Simulation summary

In3Al2AsSb4 in R3m (-1% biaxial strain in the (0001) plane) was studied in SevenNet-l3i5 (machine-learned potential), where its strain energy equals 1.531 meV per atom and its mean in-plane stress σ∥ (positive = tensile) equals -0.759 GPa.

Within hybrid DFT (HSE06), ordered SnS₀.₂₅Te₀.₇₅ in C2/m, #12 is found to have a formation energy per atom of -0.3 eV per atom.

SrLi₂Na₂P₂ in R3̄m, #166 was studied in hybrid DFT (HSE06), where its formation energy per atom equals -0.8 eV per atom.

Within DFT (r2SCAN), CoW in Pmma, #51 (+0.75% biaxial strain in the (001) plane) is found to have a maximum first-shell bond length around tungsten of 2.738 Å and a perpendicular strain ε⊥ along the (001) normal of -0.561 %.

YClBr2 in C2/m (+2.25% biaxial strain in the (001) plane, other dimensions held) was studied in r2SCAN+D3(BJ), where its strain energy equals 4.125 meV per atom and its mean in-plane stress σ∥ (positive = tensile) equals 0.833 GPa.

AlZn₂AgSe₄ in I4̄2m, #121 was studied in DFT (PBEsol), where its θD from the mean sound velocity equals 249.2 K.

Within DFT (PBEsol), WNb₄ in I4/m, #87 (-0.75% biaxial strain in the (001) plane) is found to have a cell volume per atom of 17 A^3/atom.

Within hybrid DFT (HSE06), CuRh₂Hf in P4/mmm, #123 is found to have a formation energy per atom of -0.8 eV per atom.

Within SevenNet-l3i5 (machine-learned potential), Pb₃Sn₂GeTe₆ in P1, #1 is found to have a formation energy per atom of -0.3 eV per atom.

Within hybrid DFT (HSE06), CSi₃ in P6̄m2, #187 is found to have a calculated band gap of 0.0 eV.

Within optB88-vdW, AlCuHf in P6̄m2, #187 is found to have a formation energy per atom of -0.4 eV per atom.

Within DFT (PBEsol), Cu₂ScInO₂Te₂ in P4mm, #99 is found to have a bulk modulus K of 62 GPa.

Within DFT (LDA), Cu₂SrSiTe₄ in I222, #23 is found to have a calculated band gap of 0.0 eV.

Within HISS, Cu₂Rh in P3̄m1, #164 (remark: without LO-TO splitting) is found to have a maximum zone-center phonon frequency (no LO-TO splitting) of 237 cm⁻¹.

zinc-blende AlAs in F4̄3m, #216 (+1% biaxial strain in the (111) plane) was studied in DFT (PBEsol), where its strain energy equals 2.159 meV per atom and its mean in-plane stress σ∥ (positive = tensile) equals 1.533 GPa.

Cu₇Ir in P4/mmm, #123 was studied in PET-OMAD-S (machine-learned potential), where its Hill shear modulus equals 52.55 GPa, its E_VRH equals 143.0 GPa, its c11 equals 209.5 GPa, its c12 equals 141.7 GPa, its c13 equals 160.9 GPa and its c33 equals 194.2 GPa.

HgCa₂I₄ in R3̄m, #166 was studied in DFT (LDA), where its cell volume per atom equals 36 A^3/atom.

Within HSEsol, Rh₇Ti in Fm3̄m, #225 (+1% biaxial strain in the (001) plane) is found to have a cell volume per atom of 13 A^3/atom.

2H-VSe₂ in P6₃/mmc, #194 was studied in PET-OMat-S (machine-learned potential) (remark: doubtful: it includes the strain energy of another functional's geometry), where its formation energy per atom equals -0.7 eV per atom.

ZrSiO4 in I41/amd (+2% biaxial strain in the (110) plane) was studied in DFT (r2SCAN), where its perpendicular strain ε⊥ along the (110) normal equals -2.358 %.

Within DFT (r2SCAN), MgPb3S2Se2 in R3m (remark: without LO-TO splitting) is found to have a maximum zone-center phonon frequency (no LO-TO splitting) of 266 cm⁻¹.

Within DFT (LDA), MgH₄O₂Br₂ in C2/m, #12 is found to have a mean high-frequency relative permittivity of 2.729 and a n_avg (long-wavelength limit, mean over directions) of 1.652.

Within DFT (r2SCAN), GaZn₂La₃ in P4/mmm, #123 (+0.75% biaxial strain in the (100) plane) (remark: without LO-TO splitting) is found to have a maximum zone-center phonon frequency (no LO-TO splitting) of 117 cm⁻¹.

Ge4S3Te in R3m was studied in DFT (PBEsol), where its cell volume per atom equals 24 A^3/atom.

C in Fd-3m (+2.4% uniaxial strain along [111]) was studied in DFT (PBEsol), where its lowest zone-centre optic mode frequency (negative when imaginary) equals 1238 cm⁻¹, its direction-averaged lattice contribution to the thermal conductivity at 300 K equals 2086 W/m-K, its κ_lat ⊥ c at 300 K equals 2117 W/m-K, its lattice thermal conductivity κL along c at 300 K equals 2022 W/m-K and its direction-averaged lattice contribution to the thermal conductivity at 300 K with every element isotopically pure equals 2887 W/m-K. As measured, unstrained C (Fd-3m) has a thermal conductivity of 2200 W/(m K) (300 K). As measured, unstrained C (diamond, Fd-3m) has a thermal conductivity of 2000 W/(m K) (type I) and a thermal conductivity of 2000 W/(m K).

Within MACE-MPA-0 (machine-learned potential), Sc₂PBi in P6₃/mmc, #194 (at 0.5 GPa) (remark: without LO-TO splitting) is found to have a maximum zone-center phonon frequency (no LO-TO splitting) of 324 cm⁻¹.

Within SevenNet-0 (machine-learned potential), Al₃Rh₂Mn in P4/mmm, #123 (+1.5% biaxial strain in the (001) plane, other dimensions held) (remark: without LO-TO splitting) is found to have a maximum zone-center phonon frequency (no LO-TO splitting) of 356 cm⁻¹.

Within DFT (r2SCAN), GaBNP in Pmc2₁, #26 (-2.4% uniaxial strain along [100]) is found to have a lattice parameter a of 3.154 Å, a b lattice parameter of 5.711 Å, a cell parameter along the c axis of 5.165 Å, a mass density of 4.481 g/cm3, a mean nearest-neighbour distance of 1.790 Å and a min. B–1NN distance of 1.604 Å.

BiCu₄Pd in F4̄3m, #216 (on the lattice of PdCu4Sb) was studied in PET-OMAD-S (machine-learned potential), where its lowest zone-centre optic mode frequency (negative when imaginary) equals 61.13 cm⁻¹.

Al₂GaInP₄ in P4̄2m, #111 (+1.6% uniaxial strain along [001]) was studied in hybrid DFT (HSE06), where its calculated band gap equals 2.3 eV.

Ag₄Rh in I4/m, #87 was studied in DFT (r2SCAN), where its lattice parameter a equals 6.361 Å, its cell parameter along the c axis equals 4.070 Å, its mass density equals 10.78 g/cm3, its mean nearest-neighbour distance equals 2.830 Å, its min. Rh–1NN distance equals 2.844 Å and its maximum first-shell bond length around rhodium equals 2.853 Å.

Within DFT (PBEsol), PtS in P4₂/m, #84 (+1.5% biaxial strain in the (001) plane, other dimensions held) (remark: without LO-TO splitting) is found to have a maximum zone-center phonon frequency (no LO-TO splitting) of 431 cm⁻¹.